[DFT (PBEsol)] As2 Cr1 Ta1 [P3̄m1]: atomic volume = 17 A^3/atom
[optB88-vdW] Ca3 Mg1 N1 [Pm3̄m]: atomic volume = 25 A^3/atom
[PET-OMat-S+D3(BJ) (machine-learned potential)] Au1 La1 Se2 [Pnnm] (remark: without LO-TO splitting): maximum zone-center phonon frequency (no LO-TO splitting) = 222 1/cm
[hybrid DFT (HSE06)] AgScPbO4 [I-4]: enthalpy of formation = -1.4 eV per atom
[SG4] LaMg [Cmcm] (remark: without LO-TO splitting): maximum zone-center phonon frequency (no LO-TO splitting) = 248 1/cm
[hybrid DFT (HSE06)] Al1 As2 La1 Ni2 [P3̄m1]: calculated bandgap = 0.0 eV
[PET-OMAD-S (machine-learned potential)] Al7 Pt4 Sn1 [P4̄3m]: incompressibility = 125 GPa
[DFT (PBEsol)] As1 B3 Ga1 N3 [R3m], on the lattice of AlB3N3As: lowest Γ-point phonon frequency excluding acoustic modes (imaginary reported as negative) = 89.58 1/cm
[hybrid DFT (HSE06)] Cd2 S1 Se1 [P4̄m2], +4.5% biaxial strain in the (110) plane: calculated bandgap = 1.5 eV
[DFT (PBEsol)] Br6 Ga1 Rb2 Sc1 [R3̄]: atomic volume = 33 A^3/atom
[PET-OMat-S (machine-learned potential)] Pb1 S1 Se1 Zn1 [P3m1]: lowest Γ-point phonon frequency excluding acoustic modes (imaginary reported as negative) = 44.68 1/cm, average lattice thermal conductivity at room temperature = 2.622 W/(m K), κ_lat ⊥ c at room temperature = 3.005 W/(m K), c-axis phonon thermal conductivity κph at room temperature = 1.857 W/(m K), average κL at room temperature (isotopically pure) = 2.652 W/(m K)
[DFT (r2SCAN)] L12 CrPt3 [Pm-3m]: a-axis lattice constant = 3.896 Å, density = 17.89 g/cc, mean nearest-neighbour (NN) spacing = 2.755 Å, smallest first-neighbour distance of platinum = 2.755 Å, maximum distance from Pt to its first-shell neighbors = 2.755 Å; vs experiment: a = 3.873 Å (diffraction)
[DFT (PBEsol)] 4H-zinc sulfide [P6₃mc], +2.25% shear strain between [1-100] and [11-20] (remark: without LO-TO splitting): maximum zone-center phonon frequency (no LO-TO splitting) = 338 1/cm; vs experiment: unstrained ZnS (F-43m): highest zone-centre phonon = 277.5 cm⁻¹ (16 K, Raman scattering)
[HSE06+D3(BJ)] Br4 O1 Rb1 Ta1 [C2]: atomic volume = 27 A^3/atom
[SevenNet-0 (machine-learned potential)] Ca1 F8 Sr3 [I4/mmm]: atomic volume = 16 A^3/atom
[MACE-MPA-0 (machine-learned potential)] Ir1 Nb6 Ni1 [Pm3̄]: atomic volume = 17 A^3/atom
[r²SCAN+D3(BJ)-ATM] Ca2 Te4 Th1 [Cmmm]: directionally averaged hole effective mass (harmonic mean) = 1.006 m_e
[DFT (r2SCAN)] Ca4 Hg1 O5 [I4/m] (remark: doubtful): directionally averaged hole effective mass (harmonic mean) = 1.632 m_e
[evGW0@r²SCAN] Cu2 I4 Rb1 Tl1 [I222]: calculated bandgap = 4.1 eV
[DFT (PBEsol)] Ge2 Hf1 O8 Zr1 [I4̄m2]: lowest Γ-point phonon frequency excluding acoustic modes (imaginary reported as negative) = 102.0 1/cm, mean clamped-ion dielectric constant = 4.446, directionally averaged long-wavelength refractive index = 2.108, Δn (ne − no) = 0.118
[DFT-LDA] Bi1 Ca2 Rb2 Sb1 [P4mm], -3% uniaxial strain along [100]: atomic volume = 38 A^3/atom
[GFN1-xTB (tight binding)] Pd8Zn [I4/mmm] (remark: without LO-TO splitting): maximum zone-center phonon frequency (no LO-TO splitting) = 162 1/cm
[hybrid DFT (HSE06)] Cd1 Pb1 Se3 Sn1 [P3m1]: calculated bandgap = 0.6 eV
[r²SCAN+SOC] Ag2 Cl6 Pb1 Sn1 [R3] (remark: doubtful): directionally averaged hole effective mass (harmonic mean) = 1.745 m_e
[hybrid DFT (HSE06)] TaCo2Ga [Fm-3m], -3.6% biaxial strain in the (001) plane, other dimensions held: electronic density of states near the Fermi level (within about 0.2 eV) = 0.127 states/eV per atom, spin polarisation in the vicinity of the Fermi level = 98.63 %, maximum spin magnetic moment on a single atom = 1.278 μB, strain-induced change in total energy = 52.29 meV per atom, average in-plane stress (tensile positive) = -19.54 GPa
[PET-OMat-S (machine-learned potential)] CdSnO₃ (cadmium metastannate) [R3̄c]: lowest Γ-point phonon frequency excluding acoustic modes (imaginary reported as negative) = -83.68 1/cm
[DFT (r2SCAN)] Al3 As1 N1 P1 [P3m1], +1% biaxial strain in the (11-20) plane: a-axis lattice constant = 3.681 Å, unit-cell parameter c = 9.169 Å, density = 3.129 g/cc, mean nearest-neighbour (NN) spacing = 2.148 Å, smallest first-neighbour distance of phosphorus = 2.299 Å, maximum distance from P to its first-shell neighbors = 2.361 Å
[MS2] HfGe [P63/mmc], started as NiAs type: electronic density of states near the Fermi level (within about 0.2 eV) = 0.367 states/eV per atom, mean carrier speed at the Fermi energy = 4.475 10⁵ m/s, total energy with respect to the Fm3̄m structure = 120.2 meV per atom
[DFT (r2SCAN)] InAlPAs [Pmm2], -3.6% biaxial strain in the (010) plane: strain-induced change in total energy = 29.26 meV per atom, average in-plane stress (tensile positive) = -5.453 GPa
[DFT (r2SCAN)] MgZn2O3 [P-4m2]: lowest Γ-point phonon frequency excluding acoustic modes (imaginary reported as negative) = 81.42 1/cm, average lattice thermal conductivity at room temperature = 29.82 W/(m K), κ_lat ⊥ c at room temperature = 34.15 W/(m K), c-axis phonon thermal conductivity κph at room temperature = 21.15 W/(m K), average κL at room temperature (isotopically pure) = 31.96 W/(m K)
[DFT (PBEsol)] SrSnO₃ (strontium stannate) [R3̄c]: atomic volume = 13 A^3/atom; vs experiment: SrSnO3 (Pnma): volume = 13.13 Å³/atom (diffraction)
[DFT (PBEsol)] Hg2 Pt1 Zn3 [P4/mmm]: electronic density of states near the Fermi level (within about 0.2 eV) = 0.288 states/eV per atom, single-crystal elastic constant C11 = 131.1 GPa, single-crystal elastic constant C12 = 70.74 GPa, single-crystal elastic constant C13 = 84.32 GPa, single-crystal elastic constant C33 = 106.9 GPa, single-crystal elastic constant C44 = -10.21 GPa